Compound & Symmetry & Case & Theory & Remark & V/N [Å^3/atom] & experimental value \\
\hline
Li8GeO6 & P63cm & - & r2SCAN & - & 9.2 & volume = 9.37 Å³/atom (diffraction) \\
Cd2Sn4S3Se3 & P2/m & - & PET-OMAD-S (machine-learned potential) & - & 23.7 & - \\
In4GaAlN6 & Cm & - & PET-MAD-S 1.6 (machine-learned potential) & - & 13.9 & - \\
intermetallic TiAl$_{2}$NbCo$_{8}$ & P3m1, trigonal & - & PBEsol & - & 11.7 & - \\
CdSSe$_{2}$Zn$_{2}$ & P3m1, trigonal & - & PBEsol & - & 23.1 & - \\
ruthenium tungsten nitride RuWN$_{2}$ & R$\bar{3}$m, rhombohedral & - & PBEsol & - & 9.7 & - \\
B2 NiAl & Pm-3m & - & SevenNet-l3i5 (machine-learned potential) & - & 12.0 & volume = 11.96 Å³/atom (diffraction) \\
Mn3FePd3Ni & Imm2 & - & PBEsol & not the ground state & 13.5 & - \\
Ti2TaW3 & P3m1 & +0.8% biaxial strain in the (0001) plane & rVV10 & - & 16.9 & - \\
hawleyite (cadmium sulfide) & - & - & PBE+D3(BJ) & - & 25.2 & volume = 24.81 Å³/atom (diffraction) \\
GaInSeTe & Fmmm, orthorhombic & +1.2% axial strain in the [100] direction & PBE & - & 29.4 & - \\
copper gallium aluminum oxide Cu$_{2}$GaAlO$_{4}$ & P2/m, monoclinic & - & PBEsol & - & 10.4 & - \\
intermetallic Co$_{3}$Fe & Pm$\bar{3}$m, cubic & - & PBE & - & 11.1 & - \\
AsPSnZn & Pmm2, orthorhombic & - & PBE & - & 24.7 & - \\
B2 HgLa & - & - & MACE-MPA-0 (machine-learned potential) & - & 30.1 & volume = 28.25 Å³/atom (diffraction) \\
RbLaSn2O6 & P4/mmm & - & RPBE & - & 14.6 & - \\